Simulation summary

* cubic Cu2Na (space group Fd-3m): GGA-PBEsol Poisson's ratio from the Hill-averaged bulk and shear moduli 0.273, polycrystalline P-wave velocity 4.652 km s⁻¹, transverse elastic wave velocity in the polycrystal 2.601 km s⁻¹, ΘD (elastic) 349.0 K
* hexagonal ReMoSe4 (space group P-6m2): revPBE net magnetization 0.1 Bohr magnetons per atom
* tetragonal Pt3Co3Fe2 (space group P-4m2), (001) in-plane biaxial strain of -1.6%: GGA-PBE volume per atom 13 Å³ per atom
* ScIn3N4 (space group Pm-3m): GGA-PBEsol modulus of rigidity (Hill average) 108.7 GPa, Young's modulus E in the Hill approximation 272.9 GPa, C11 300.1 GPa, C12 128.5 GPa, C44 127.4 GPa
* monoclinic V2MgO6 (space group C2/m), pressurized to 2.5 GPa: GGA-PBE low-frequency dielectric constant 11
* tetragonal NiPd2Co (space group P4/mmm), (110) in-plane biaxial strain of +3%: RPBE electronic density of states near the Fermi level (within about 0.2 eV) 1.682 states/eV per atom, spin polarization P close to the Fermi level -82.52 %, largest atomic spin magnetic moment 2.069 Bohr magnetons
* tetragonal ZrHfO4 (space group I41/a): TPSS (remark: doubtful: it includes the strain energy of another functional's geometry) formation energy per atom -3.5 eV atom⁻¹
* monoclinic Mo2Nb2Hf2C5 (space group Cm), (001) in-plane biaxial strain of +1.6%, no out-of-plane cell relaxation: PET-MAD-S 1.6 (machine-learned potential) strain energy per atom 9.415 meV per atom, average in-plane normal stress (+ tensile, − compressive) 7.446 GPa
* HfZr5N6 (space group C2/m): MACE-MPA-0 (machine-learned potential) lowest optical-branch frequency at the BZ center (negative for an imaginary mode) 94.76 cm-1
* alpha-Ta5Si3 (space group I4/mcm), (110) in-plane biaxial strain of -3%: PET-OMAD-S (machine-learned potential) strain energy per atom 38.67 meV per atom, average in-plane normal stress (+ tensile, − compressive) -14.00 GPa
* w-BN, (10-10) in-plane biaxial strain of -3%: PET-OMAD-S (machine-learned potential) (remark: without LO-TO splitting) highest phonon wavenumber at q = 0 (without LO–TO splitting) 1165 cm-1 [measured: unstrained BN (hexagonal, AA' stacking, P63/mmc): highest zone-centre phonon 1366 cm⁻¹ (Raman spectroscopy)]
* tetragonal InPdAu2 (space group P4/mmm), (001) in-plane biaxial strain of -3%: PET-MAD-S 1.6 (machine-learned potential) lowest optical-branch frequency at the BZ center (negative for an imaginary mode) 55.28 cm-1
* TlGaS2 (space group P-6m2): PET-OMat-S+D3(BJ) (machine-learned potential) modulus of rigidity (Hill average) 16.87 GPa, Young's modulus E in the Hill approximation 42.96 GPa, C11 77.90 GPa, C12 24.87 GPa, C13 12.49 GPa, C33 44.04 GPa
* orthorhombic SrCl2 (space group Pnnm): r²SCAN (remark: without LO-TO splitting) highest phonon wavenumber at q = 0 (without LO–TO splitting) 230 cm-1
* wurtzite ZnTe: PET-OMat-S (machine-learned potential) volume per atom 30 Å³ per atom [measured: volume 27.59 Å³/atom (diffraction)]
* tetragonal Al4Ba (space group I4/mmm), [001] axis strained uniaxially by +1.5%: revPBE+SOC calculated band gap Eg 0.0 eV
* FeCoMnNi (space group Pmmm): revTPSS electronic density of states near the Fermi level (within about 0.2 eV) 1.225 states/eV per atom, average electron speed at the Fermi level 2.784 10⁵ m/s, spin polarization P close to the Fermi level 30.06 %, largest atomic spin magnetic moment 1.845 Bohr magnetons
* BiAsSeTe2, free-standing 2D crystal: PBE0@PBE CBM depth below vacuum 4.1 eV
* Tl2TeCl6 (space group Fm-3m), +1% uniaxial strain along [001]: DFT-LDA (remark: without LO-TO splitting) highest phonon wavenumber at q = 0 (without LO–TO splitting) 310 cm-1
* rutile ZnF2, (001) in-plane biaxial strain of +2.4%: DFT-LDA electron band mass 0.43 m_0
* orthorhombic NaO (space group Immm), (010) in-plane biaxial strain of -3.6%, no out-of-plane cell relaxation: PET-MAD-S 1.6+D3(BJ) (machine-learned potential) strain energy per atom 14.47 meV per atom, average in-plane normal stress (+ tensile, − compressive) -5.543 GPa
* Y3ScGa2N6 (space group Pmmm): r²SCAN volume per atom 13 Å³ per atom
* K3TaO8 (space group I-42m), -0.8% biaxial strain in the (001) plane: PBE0@PBE calculated direct band gap 6.481 eV
* monoclinic Zn4MgO5 (space group Cm), (100) in-plane biaxial strain of +2%: HSE06@PBE calculated band gap Eg 2.7 eV [measured: Mg0.2Zn0.8O (wurtzite, P63mc): band gap 3.58 eV (film, 300 K, UV-Vis transmittance and reflectance)]
* ZnGeN2 (space group R3m): GGA-PBEsol bulk elastic modulus 162 GPa
* YTi4Cu3O12 (space group Im-3): HSE largest atomic spin magnetic moment 0.547 Bohr magnetons
* tetragonal Cs3BrI2 (space group I4/mmm), (001) in-plane biaxial strain of -1.5%: GGA-PBEsol strain energy per atom 2.325 meV per atom, average in-plane normal stress (+ tensile, − compressive) -0.472 GPa
* trigonal MoWS3Se (space group P3m1), (0001) in-plane biaxial strain of -1%: HSE06@PBE calculated band gap Eg 1.3 eV
* RhCo (space group P-6m2), +3% biaxial strain in the (0001) plane, other dimensions held: DFT-LDA electronic density of states near the Fermi level (within about 0.2 eV) 1.110 states/eV per atom, average electron speed at the Fermi level 3.487 10⁵ m/s, spin polarization P close to the Fermi level -18.57 %, largest atomic spin magnetic moment 1.917 Bohr magnetons
* tetragonal BiLaNaI (space group P4/mmm): GGA-PBE modulus of rigidity (Hill average) 17.17 GPa, Young's modulus E in the Hill approximation 43.54 GPa, C11 59.03 GPa, C12 33.73 GPa, C13 10.26 GPa, C33 58.43 GPa
* tetragonal Co6NbTa (space group P4/mmm): SevenNet-0 (machine-learned potential) (remark: without LO-TO splitting) highest phonon wavenumber at q = 0 (without LO–TO splitting) 205 cm-1
* orthorhombic Ti2SiGe (space group Pmmm), (001) in-plane biaxial strain of -1.5%: GGA-PBE (remark: doubtful) strain energy per atom 4.909 meV per atom